When NaCs2SbCl6 double perovskite [Fm-3m] is calculated with GGA-PBEsol, the D_calc is 3.387 g/cm³, the average nearest-neighbor distance is 2.868 angstrom, the lattice constant a is 10.69 angstrom and the mean bond length between the Sb site and its 6 nearest neighbours is 2.628 angstrom. When it is measured, a = 10.778 Å (X-ray powder diffraction).